Relaxed structures from a DFT study of interstitial Fe in ZnS (F-43m)

They can include metastable forms and reference structures, such as a clean host or a free molecule. Learned potentials proposed many of the starting structures, and made any amorphous part.

A periodic cell (FeS27Zn27, charge -1, net moment 1 μB), relaxed in DD-RSH-CAM with forces of up to 0.13 eV/Å left:
55
Lattice="-8.0852 0 8.0852 0 8.0852 8.0852 -8.0852 8.0852 0" pbc="T T T"
S -4.005 3.993 4.011
S -6.704 6.679 4.008
S -9.376 9.384 3.992
Zn -5.338 0.061 5.339
Zn -10.592 5.393 5.301
Zn -8.081 7.992 5.345
Zn -5.362 5.345 5.369
Zn -10.731 10.741 5.351
Zn -5.657 10.725 5.67
S -6.727 4.024 6.731
S -4.005 6.685 6.712
S -12.073 9.414 6.717
S -9.361 12.057 6.691
S -9.416 6.752 6.754
S -6.872 9.233 6.862
Zn -13.44 10.757 8.037
Zn -10.693 13.427 7.996
Zn -10.664 2.605 8.065
Zn -8.081 5.384 8.081
Zn -5.351 8.004 8.077
Zn -10.715 8.13 8.152
Zn -8.181 10.667 8.176
S -12.07 12.112 9.298
S -9.412 4.003 9.418
S -12.107 6.728 9.433
S -6.759 6.764 9.415
S -14.761 9.363 9.373
S -3.989 9.386 9.377
S -6.686 12.049 9.359
S -9.348 14.771 9.355
S -9.58 9.517 9.573
Zn -5.307 5.412 10.588
Zn -8.161 8.138 10.715
Zn -16.144 10.69 10.67
Zn -5.348 10.74 10.736
Zn -7.986 13.422 10.694
Zn -10.677 16.153 10.678
Zn -10.75 5.379 10.757
Zn -13.416 8.071 10.797
Zn -11.449 11.388 11.45
S -14.938 12.224 11.858
S -9.43 6.732 12.116
S -6.716 9.411 12.074
S -9.289 12.106 12.067
S -12.069 14.915 12.073
S -12.294 9.396 12.297
Fe -13.094 12.914 13.095
Zn -10.792 8.077 13.423
Zn -8.032 10.756 13.443
Zn -16.15 13.414 13.411
S -14.724 14.762 14.728
S -9.363 9.363 14.771
S -11.862 12.22 14.943
Zn -16.076 16.104 16.086
Zn -13.411 13.416 16.155

A periodic cell (FeS27Zn27, charge -2, net moment 2 μB), relaxed in DD-RSH-CAM with forces of up to 0.12 eV/Å left:
55
Lattice="-8.0852 0 8.0852 0 8.0852 8.0852 -8.0852 8.0852 0" pbc="T T T"
Zn -5.429 5.424 0.108
Zn -2.66 0.015 2.664
S -4.012 4.009 4.009
S -6.714 6.708 4.008
S -9.392 9.4 4.027
Zn -5.309 10.548 5.259
Zn -5.4 0.062 5.381
Zn -5.361 5.37 5.359
Zn -0.092 5.436 5.405
Zn -8.059 8.039 5.385
Zn -2.652 8.023 5.381
Zn -10.755 10.75 5.373
S -6.696 4.006 6.711
S -9.4 6.677 6.691
S -4.009 6.696 6.727
S -12.093 9.394 6.721
S -6.716 9.371 6.718
S -9.407 12.089 6.716
Zn -13.425 10.751 8.046
Zn -10.729 13.444 8.046
Zn -8.074 0.028 8.073
Zn -8.046 5.373 8.055
Zn -5.383 8.036 8.07
Zn -10.679 8.086 8.073
Zn -8.093 10.693 8.083
S -12.018 12.041 9.264
S -9.405 4.014 9.402
S -12.081 6.737 9.402
S -6.688 6.669 9.418
S -14.794 9.426 9.426
S -9.432 9.428 9.419
S -4.015 9.397 9.393
S -6.727 12.072 9.409
S -9.403 14.822 9.405
Zn -10.75 5.384 10.748
Zn -13.452 8.028 10.729
Zn -8.086 8.09 10.671
Zn -13.344 13.351 10.678
Zn -8.02 13.461 10.713
Zn -5.375 10.741 10.75
Zn -16.163 10.771 10.766
Zn -11.521 11.497 11.567
S -12.025 9.184 12.032
S -9.195 12.014 11.973
S -9.414 6.744 12.082
S -6.734 9.398 12.087
S -15.055 12.208 12.121
S -12.167 15.023 12.083
Fe -12.949 12.893 13.071
Zn -10.583 13.359 13.307
Zn -8.031 10.752 13.437
S -9.418 9.424 14.792
S -14.816 14.828 14.82
S -12.185 12.15 15.102
Zn -10.758 10.761 16.163

A periodic cell (FeS27Zn27, charge +4), relaxed in DD-RSH-CAM:
55
Lattice="-8.0852 0 8.0852 0 8.0852 8.0852 -8.0852 8.0852 0" pbc="T T T"
Zn -0.153 0.14 0.154
Zn -2.533 2.518 0.187
Zn -5.395 5.412 0.293
Zn -0.181 2.522 2.542
Zn -2.569 0.139 2.575
Zn -5.402 2.739 2.735
Zn -8.062 5.389 2.745
Zn -2.742 5.392 2.741
Zn -5.398 8.058 2.754
S -4.054 4.045 4.061
S -6.74 6.728 4.066
S -9.441 9.425 4.108
Zn -5.409 0.33 5.405
Zn -8.073 2.741 5.402
Zn -2.733 2.736 5.41
Zn -10.515 5.411 5.41
Zn -5.401 5.388 5.405
Zn -0.301 5.414 5.393
Zn -8.05 8.057 5.411
Zn -2.753 8.061 5.4
Zn -5.401 10.547 5.401
S -6.745 4.045 6.749
S -4.059 6.728 6.744
S -9.413 6.778 6.793
S -6.769 9.425 6.775
S -12.099 9.466 6.798
S -9.46 12.106 6.779
Zn -5.402 2.738 8.076
Zn -8.063 5.39 8.064
Zn -2.741 5.39 8.067
Zn -10.766 8.113 8.123
Zn -5.402 8.06 8.053
Zn -8.105 10.777 8.108
S -9.444 4.084 9.448
S -6.791 6.784 9.411
S -14.788 9.424 9.449
S -4.1 9.426 9.448
S -9.447 9.46 9.447
S -12.115 12.106 9.431
S -12.098 6.783 9.477
S -6.774 12.105 9.463
S -9.444 14.775 9.45
Zn -5.413 5.413 10.51
Zn -8.123 8.115 10.765
Zn -10.784 10.779 10.785
S -9.479 6.787 12.096
S -12.114 9.423 12.115
S -6.797 9.47 12.095
S -9.429 12.106 12.116
S -14.705 12.287 12.274
S -12.255 14.731 12.255
Fe -13.494 13.534 13.485
S -12.279 12.293 14.698
S -14.725 14.73 14.724
S -9.444 9.426 14.789

A periodic cell (FeS27Zn27, charge +4, net moment 4 μB), relaxed in DD-RSH-CAM:
55
Lattice="-8.0852 0 8.0852 0 8.0852 8.0852 -8.0852 8.0852 0" pbc="T T T"
Zn -0.118 0.116 0.118
Zn -2.624 2.628 0.098
Zn -5.412 5.404 0.253
Zn -2.602 0.116 2.603
Zn -0.103 2.622 2.62
Zn -5.402 2.727 2.725
Zn -8.08 5.407 2.726
Zn -2.732 5.403 2.733
Zn -5.407 8.087 2.727
S -4.062 4.043 4.067
S -6.746 6.739 4.06
S -9.44 9.44 4.085
Zn -5.403 0.247 5.404
Zn -8.082 2.727 5.402
Zn -2.723 2.725 5.407
Zn -10.554 5.405 5.394
Zn -5.402 5.419 5.405
Zn -0.253 5.402 5.411
Zn -8.079 8.086 5.4
Zn -2.726 8.088 5.408
Zn -5.404 10.564 5.403
S -6.74 4.042 6.744
S -4.055 6.739 6.749
S -9.421 6.767 6.781
S -6.774 9.411 6.778
S -12.112 9.459 6.78
S -9.466 12.102 6.784
Zn -5.401 2.725 8.085
Zn -8.074 5.403 8.074
Zn -2.724 5.405 8.084
Zn -10.782 8.115 8.111
Zn -5.396 8.087 8.081
Zn -8.109 10.782 8.111
S -9.445 4.081 9.446
S -6.78 6.768 9.421
S -9.444 9.429 9.445
S -4.081 9.442 9.442
S -12.109 12.102 9.426
S -9.444 14.801 9.447
S -12.111 6.766 9.471
S -14.809 9.441 9.452
S -6.78 12.102 9.47
Zn -5.395 5.404 10.554
Zn -8.109 8.116 10.782
Zn -10.78 10.781 10.78
S -9.469 6.768 12.113
S -12.116 9.413 12.117
S -6.778 9.46 12.113
S -9.424 12.102 12.11
S -14.802 12.163 12.174
S -12.169 14.791 12.172
Fe -13.489 13.487 13.489
S -9.45 9.443 14.81
S -12.172 12.164 14.804
S -14.806 14.791 14.808

A periodic cell (FeS27Zn27, charge -2), relaxed in DD-RSH-CAM:
55
Lattice="-8.0852 0 8.0852 0 8.0852 8.0852 -8.0852 8.0852 0" pbc="T T T"
Zn -5.347 5.396 0.055
S -4 4.001 4.007
S -6.71 6.689 4.005
S -9.379 9.389 4.012
Zn -0.059 5.395 5.344
Zn -5.371 0.049 5.367
Zn -5.358 5.358 5.364
Zn -8.072 8.007 5.373
Zn -5.445 10.634 5.446
Zn -10.736 10.738 5.366
S -6.712 4.014 6.717
S -9.418 6.679 6.687
S -4.002 6.694 6.716
S -12.076 9.394 6.724
S -9.376 12.074 6.705
S -6.77 9.306 6.773
Zn -13.423 10.762 8.04
Zn -10.72 13.428 8.027
Zn -8.059 5.389 8.069
Zn -5.368 8.014 8.081
Zn -10.661 8.092 8.09
Zn -8.119 10.668 8.117
S -12.028 12.056 9.28
S -9.396 3.996 9.406
S -6.679 6.683 9.429
S -12.078 6.752 9.425
S -14.781 9.397 9.39
S -4.003 9.397 9.387
S -6.702 12.071 9.375
S -9.383 14.792 9.387
S -9.48 9.459 9.48
Zn -10.736 5.373 10.737
Zn -8.091 8.095 10.663
Zn -16.123 10.748 10.749
Zn -5.363 10.743 10.739
Zn -13.313 13.395 10.707
Zn -8.022 13.427 10.718
Zn -10.735 16.159 10.739
Zn -13.443 8.049 10.756
Zn -11.606 11.52 11.606
S -9.278 12.061 12.026
S -14.988 12.281 11.974
S -9.426 6.755 12.081
S -6.724 9.401 12.077
S -12.121 14.952 12.113
S -12.162 9.274 12.158
Fe -13.098 12.835 13.113
Zn -10.699 13.403 13.312
Zn -10.759 8.055 13.445
Zn -8.041 10.769 13.423
S -9.389 9.404 14.782
S -14.776 14.772 14.774
S -11.967 12.287 14.992
Zn -10.745 10.756 16.127
Zn -16.128 16.148 16.124

A periodic cell (FeS27Zn27, charge -2, net moment 2 μB), relaxed in DD-RSH-CAM:
55
Lattice="-8.0852 0 8.0852 0 8.0852 8.0852 -8.0852 8.0852 0" pbc="T T T"
Zn -5.37 5.404 0.07
Zn -2.634 0.017 2.634
S -4.006 3.998 4.008
S -6.696 6.692 3.994
S -9.366 9.384 4.017
Zn -5.373 0.077 5.376
Zn -5.358 5.358 5.362
Zn -0.076 5.395 5.364
Zn -8.083 7.973 5.367
Zn -10.739 10.733 5.36
Zn -5.538 10.636 5.541
S -6.709 4.01 6.712
S -9.432 6.657 6.687
S -3.994 6.699 6.702
S -12.072 9.398 6.731
S -9.374 12.056 6.704
S -6.825 9.242 6.824
Zn -13.426 10.757 8.033
Zn -10.702 13.437 8.001
Zn -8.054 5.383 8.066
Zn -5.369 7.976 8.089
Zn -10.673 8.077 8.093
Zn -8.138 10.659 8.137
S -11.984 12.03 9.226
S -9.399 4.002 9.407
S -12.093 6.761 9.445
S -14.782 9.4 9.388
S -4.011 9.388 9.365
S -6.699 12.056 9.371
S -9.381 14.799 9.38
S -6.673 6.652 9.451
S -9.493 9.433 9.496
Zn -10.744 5.378 10.745
Zn -8.089 8.079 10.674
Zn -16.151 10.731 10.726
Zn -5.358 10.734 10.739
Zn -13.26 13.365 10.657
Zn -7.998 13.438 10.697
Zn -13.431 8.082 10.774
Zn -11.564 11.535 11.564
S -9.227 12.042 11.989
S -15.065 12.28 11.956
S -9.443 6.763 12.093
S -6.727 9.4 12.076
S -12.097 15.036 12.115
S -12.213 9.348 12.205
Fe -13.068 12.893 13.076
Zn -10.643 13.378 13.271
Zn -10.78 8.086 13.426
Zn -8.033 10.762 13.425
S -9.392 9.406 14.778
S -14.778 14.783 14.771
S -11.93 12.317 15.072
Zn -10.724 10.742 16.149
Zn -16.124 16.148 16.116

A periodic cell (FeS27Zn27, charge +1, net moment 3 μB), relaxed in HSE06:
55
Lattice="-8.0852 0 8.0852 0 8.0852 8.0852 -8.0852 8.0852 0" pbc="T T T"
Zn -0.013 0.013 0.019
Zn -2.624 2.622 0.033
Zn -5.37 5.373 0.088
Zn -2.624 0.029 2.63
Zn -0.027 2.623 2.63
Zn -5.369 2.69 2.691
Zn -8.064 5.379 2.698
Zn -2.687 5.369 2.691
Zn -5.38 8.064 2.7
S -4.031 4.029 4.035
S -6.727 6.721 4.04
S -9.416 9.412 4.042
Zn -5.372 0.096 5.372
Zn -8.068 2.698 5.385
Zn -2.688 2.69 5.372
Zn -10.676 5.392 5.391
Zn -5.381 5.379 5.382
Zn -0.087 5.375 5.373
Zn -8.067 8.07 5.383
Zn -2.696 8.065 5.387
Zn -5.386 10.675 5.392
S -6.729 4.034 6.733
S -9.414 6.742 6.75
S -4.038 6.72 6.731
S -12.106 9.434 6.742
S -6.743 9.412 6.748
S -9.435 12.103 6.738
Zn -5.385 2.698 8.071
Zn -8.072 5.38 8.073
Zn -2.695 5.383 8.069
Zn -10.772 8.089 8.089
Zn -5.378 8.071 8.07
Zn -8.088 10.773 8.087
S -9.417 4.027 9.423
S -12.103 6.732 9.439
S -6.746 6.744 9.416
S -14.795 9.403 9.417
S -9.433 9.431 9.433
S -4.035 9.413 9.423
S -12.116 12.113 9.421
S -6.734 12.1 9.436
S -9.41 14.79 9.417
Zn -5.391 5.395 10.679
Zn -8.091 8.089 10.769
Zn -10.779 10.779 10.777
S -9.436 6.733 12.107
S -12.111 9.411 12.117
S -6.74 9.433 12.106
S -14.853 12.081 12.091
S -9.419 12.109 12.117
S -12.089 14.851 12.092
Fe -13.43 13.43 13.433
S -9.409 9.404 14.799
S -14.813 14.814 14.817
S -12.083 12.08 14.858

A periodic cell (FeS27Zn27, net moment 2 μB), relaxed in HSE06 with forces of up to 0.11 eV/Å left:
55
Lattice="-8.0852 0 8.0852 0 8.0852 8.0852 -8.0852 8.0852 0" pbc="T T T"
Zn -0.02 0.041 0.019
Zn -2.665 2.673 0.023
Zn -5.426 5.422 0.043
Zn -2.659 0.019 2.662
Zn -5.389 2.696 2.695
Zn -0.015 2.673 2.667
Zn -8.063 5.388 2.684
Zn -2.699 5.392 2.699
Zn -5.391 8.062 2.691
S -4.038 4.031 4.044
S -6.737 6.727 4.048
S -9.428 9.428 4.045
Zn -5.35 10.662 5.348
Zn -5.408 0.065 5.41
Zn -8.073 2.7 5.388
Zn -5.386 5.387 5.39
Zn -0.045 5.42 5.426
Zn -8.088 8.079 5.388
Zn -2.691 8.065 5.393
Zn -10.777 10.78 5.393
S -6.737 4.041 6.74
S -9.429 6.71 6.72
S -4.042 6.728 6.742
S -6.723 9.407 6.728
S -9.429 12.111 6.749
S -12.115 9.433 6.755
Zn -5.386 2.7 8.075
Zn -8.084 5.392 8.088
Zn -2.684 5.388 8.069
Zn -10.77 8.067 8.072
Zn -5.385 8.079 8.092
Zn -8.072 10.763 8.073
S -9.432 4.04 9.438
S -12.12 6.738 9.434
S -6.717 6.711 9.437
S -14.806 9.434 9.441
S -9.421 9.411 9.424
S -4.04 9.428 9.434
S -12.088 12.097 9.388
S -6.744 12.11 9.431
S -9.426 14.81 9.43
Zn -13.414 13.441 10.704
Zn -8.072 8.069 10.773
Zn -10.773 10.773 10.777
S -9.433 6.739 12.123
S -12.093 9.366 12.094
S -6.751 9.435 12.117
S -14.928 12.136 12.14
S -9.38 12.098 12.089
S -12.138 14.931 12.135
Fe -13.111 13.045 13.133
Zn -10.695 13.444 13.411
S -9.439 9.437 14.81
S -12.138 12.132 14.936
S -14.849 14.867 14.85

A periodic cell (FeS27Zn27, charge +1, net moment 3 μB), relaxed in HSE06 with forces of up to 0.16 eV/Å left:
55
Lattice="-8.0852 0 8.0852 0 8.0852 8.0852 -8.0852 8.0852 0" pbc="T T T"
Zn -5.398 2.798 2.69
Zn -8.072 5.406 2.708
Zn -2.707 5.409 2.705
Zn -10.675 8.089 2.686
S -6.728 6.738 4.047
S -4.037 4.042 4.053
S -9.42 9.436 4.056
Zn -2.696 2.699 5.394
Zn -5.385 5.408 5.39
Zn -0.01 5.388 5.397
Zn -8.066 8.095 5.388
Zn -8.126 2.791 5.48
Zn -10.706 5.373 5.471
Zn -13.493 8.093 5.492
S -4.024 6.727 6.731
S -12.121 9.437 6.749
S -6.738 9.447 6.731
S -9.437 12.118 6.735
S -6.711 4.072 6.775
S -9.405 6.767 6.769
Zn -5.365 8.11 7.994
Zn -10.699 2.788 8.052
Zn -13.472 5.406 8.099
Zn -8.089 5.401 8.093
Zn -16.16 8.098 8.1
Zn -10.793 8.095 8.107
Zn -13.473 10.78 8.104
Zn -8.095 10.787 8.081
Zn -10.775 13.473 8.083
S -12.132 6.738 9.442
S -14.815 9.429 9.441
S -9.446 9.447 9.43
S -3.991 9.469 9.38
S -12.11 12.115 9.43
S -6.753 12.132 9.42
S -9.417 14.803 9.422
S -9.403 4.068 9.466
S -6.708 6.767 9.464
Zn -13.47 8.099 10.793
Zn -8.185 8.115 10.812
Zn -16.155 10.778 10.789
Zn -10.78 10.79 10.802
Zn -13.46 13.385 10.8
Fe -5.301 8.206 10.886
S -9.445 6.726 12.147
S -12.12 9.434 12.138
S -14.827 12.115 12.148
S -9.427 12.141 12.133
S -6.802 9.478 12.181
S -12.091 14.769 12.162
Zn -10.777 8.106 13.484
Zn -13.458 10.79 13.481
S -9.423 9.433 14.838
S -12.124 12.138 14.832
S -14.837 14.805 14.836

A periodic cell (FeS27Zn27, charge +1, net moment 3 μB), relaxed in DD-RSH-CAM:
55
Lattice="-8.0852 0 8.0852 0 8.0852 8.0852 -8.0852 8.0852 0" pbc="T T T"
Zn -2.62 2.619 0.032
Zn -8.086 8.086 0.012
Zn -5.368 5.369 0.089
Zn -2.623 0.022 2.629
Zn -0.023 2.621 2.631
Zn -5.367 2.688 2.688
Zn -8.063 5.38 2.698
Zn -2.687 5.364 2.691
Zn -5.38 8.061 2.7
S -4.032 4.028 4.036
S -6.728 6.724 4.043
S -9.417 9.413 4.038
Zn -5.372 0.102 5.371
Zn -8.072 2.697 5.386
Zn -2.686 2.689 5.37
Zn -10.673 5.393 5.395
Zn -5.38 5.379 5.382
Zn -0.092 5.371 5.372
Zn -8.07 8.071 5.383
Zn -2.696 8.066 5.385
Zn -5.389 10.672 5.397
S -6.73 4.035 6.731
S -4.038 6.725 6.73
S -12.105 9.439 6.742
S -9.438 12.104 6.741
S -9.416 6.748 6.755
S -6.747 9.411 6.753
Zn -5.385 2.699 8.071
Zn -8.073 5.378 8.074
Zn -2.698 5.384 8.07
Zn -10.775 8.092 8.092
Zn -5.377 8.071 8.074
Zn -8.09 10.773 8.089
S -9.416 4.027 9.425
S -12.101 6.73 9.439
S -6.753 6.749 9.417
S -14.793 9.402 9.415
S -9.436 9.436 9.434
S -4.031 9.413 9.422
S -12.117 12.113 9.423
S -6.734 12.1 9.436
S -9.407 14.789 9.412
Zn -5.392 5.398 10.674
Zn -8.094 8.092 10.772
Zn -10.782 10.778 10.781
S -9.438 6.734 12.106
S -12.117 9.412 12.118
S -6.742 9.438 12.104
S -14.857 12.079 12.085
S -9.419 12.113 12.116
S -12.083 14.858 12.09
Fe -13.431 13.433 13.431
S -9.406 9.399 14.801
S -14.81 14.811 14.812
S -12.073 12.074 14.86

A periodic cell (FeS27Zn27, net moment 2 μB), relaxed in DD-RSH-CAM:
55
Lattice="-8.0852 0 8.0852 0 8.0852 8.0852 -8.0852 8.0852 0" pbc="T T T"
Zn -2.638 2.641 0.013
Zn -5.395 5.391 0.15
Zn -2.623 0.046 2.623
Zn -0.023 2.637 2.635
Zn -5.369 2.683 2.687
Zn -8.067 5.399 2.7
Zn -5.389 8.075 2.705
S -4.03 4.028 4.035
S -9.41 9.416 4.046
S -6.732 6.733 4.052
Zn -5.381 0.133 5.385
Zn -8.063 2.702 5.387
Zn -5.377 5.383 5.379
Zn -0.143 5.387 5.394
Zn -8.086 8.07 5.417
Zn -2.703 8.073 5.388
Zn -10.77 10.768 5.375
S -6.73 4.046 6.732
S -9.456 6.683 6.703
S -4.049 6.734 6.734
S -6.715 9.429 6.723
S -12.097 9.442 6.765
S -9.456 12.095 6.767
Zn -5.387 2.7 8.062
Zn -8.071 5.413 8.081
Zn -2.697 5.398 8.065
Zn -10.742 8.068 8.07
Zn -5.414 8.065 8.091
Zn -8.076 10.75 8.079
S -9.416 4.036 9.413
S -14.797 9.404 9.404
S -9.426 9.416 9.437
S -4.041 9.418 9.408
S -12.088 12.092 9.375
S -9.399 14.802 9.4
S -6.687 6.675 9.47
S -12.098 6.762 9.457
S -6.765 12.095 9.463
Zn -8.061 8.063 10.745
Zn -10.768 5.371 10.77
Zn -10.797 10.799 10.798
Zn -13.361 13.379 10.788
S -9.452 6.76 12.102
S -12.11 9.397 12.111
S -6.761 9.444 12.1
S -9.38 12.097 12.095
S -12.098 15.021 12.117
S -15.008 12.095 12.155
Fe -13.281 13.286 13.281
Zn -13.424 10.76 13.418
Zn -10.776 13.395 13.377
S -9.402 9.403 14.798
S -14.775 14.772 14.778
S -12.152 12.111 15.003
Zn -16.141 16.151 16.142

A periodic cell (FeS27Zn27, charge -1, net moment 3 μB), relaxed in DD-RSH-CAM:
55
Lattice="-8.0852 0 8.0852 0 8.0852 8.0852 -8.0852 8.0852 0" pbc="T T T"
Zn -2.637 2.637 0.005
Zn -5.396 5.404 0.104
Zn -2.624 0.015 2.626
Zn -0.006 2.635 2.637
Zn -5.369 8.027 2.657
S -4.003 4.002 4.007
S -6.712 6.702 4.022
S -9.399 9.399 4.023
Zn -5.314 10.59 5.31
Zn -5.378 0.094 5.379
Zn -5.356 5.356 5.359
Zn -0.102 5.399 5.392
Zn -8.06 8.042 5.377
Zn -10.753 10.753 5.377
S -6.709 4.011 6.711
S -9.412 6.687 6.704
S -4.018 6.704 6.714
S -12.08 9.402 6.735
S -6.718 9.383 6.725
S -9.407 12.081 6.731
Zn -13.439 10.749 8.035
Zn -10.734 13.453 8.03
Zn -8.046 5.376 8.054
Zn -5.375 8.038 8.065
Zn -10.672 8.109 8.098
Zn -8.107 10.689 8.107
S -12.027 12.045 9.259
S -9.401 4.016 9.403
S -12.074 6.74 9.408
S -6.693 6.682 9.425
S -14.785 9.398 9.397
S -4.02 9.399 9.401
S -6.729 12.08 9.409
S -9.383 14.797 9.385
S -9.461 9.465 9.465
Zn -13.35 13.362 10.629
Zn -8.096 8.107 10.673
Zn -8.027 13.454 10.734
Zn -10.752 5.378 10.753
Zn -5.373 10.754 10.754
Zn -11.531 11.517 11.533
S -9.259 12.056 12.035
S -9.406 6.739 12.075
S -12.079 9.25 12.076
S -6.731 9.403 12.08
S -12.101 15.012 12.114
S -15.021 12.1 12.155
Fe -13.039 13.013 13.05
Zn -8.034 10.751 13.438
Zn -10.62 13.374 13.36
Zn -10.743 8.029 13.451
S -9.399 9.401 14.784
S -14.774 14.779 14.773
S -12.153 12.11 15.025
Zn -16.131 16.151 16.127

A periodic cell (FeS27Zn27, charge +2, net moment 4 μB), relaxed in DD-RSH-CAM with forces of up to 0.15 eV/Å left:
55
Lattice="-8.0852 0 8.0852 0 8.0852 8.0852 -8.0852 8.0852 0" pbc="T T T"
Zn -2.62 2.641 0.031
Zn -5.376 5.402 0.142
Zn -2.608 0.083 2.602
Zn -0.047 2.635 2.599
Zn -5.368 2.72 2.684
Zn -8.055 5.408 2.682
S -4.025 4.053 4.016
S -6.715 6.736 4.024
S -9.412 9.443 4.037
Zn -5.372 0.221 5.359
Zn -8.061 2.723 5.372
Zn -2.694 2.719 5.356
Zn -10.59 5.407 5.36
Zn -5.371 5.396 5.366
Zn -0.156 5.397 5.364
Zn -8.057 8.075 5.355
Zn -5.375 10.589 5.363
S -6.723 4.055 6.711
S -4.028 6.739 6.712
S -9.397 6.761 6.737
S -6.746 9.411 6.734
S -12.084 9.463 6.746
S -9.432 12.108 6.73
Zn -5.384 2.724 8.047
Zn -8.059 5.39 8.049
Zn -2.689 5.403 8.045
Zn -5.365 8.079 8.048
Zn -8.12 0.07 8.114
Zn -10.755 8.099 8.071
Zn -8.075 10.782 8.068
S -9.42 4.061 9.41
S -12.09 6.759 9.425
S -6.746 6.766 9.388
S -14.783 9.435 9.408
S -9.42 9.444 9.402
S -4.044 9.44 9.409
S -12.091 12.113 9.391
S -6.738 12.114 9.426
S -9.415 14.817 9.405
Zn -5.38 5.398 10.572
Zn -8.087 8.105 10.739
Zn -10.757 10.781 10.747
Zn -10.776 5.394 10.769
Zn -13.466 8.074 10.767
S -9.431 6.763 12.083
S -12.089 9.412 12.08
S -6.757 9.461 12.073
S -14.806 12.113 12.103
S -9.402 12.117 12.082
S -12.119 14.842 12.101
Fe -13.454 13.482 13.436
Zn -10.774 8.078 13.459
S -9.414 9.435 14.781
S -12.111 12.121 14.796
S -14.796 14.838 14.784
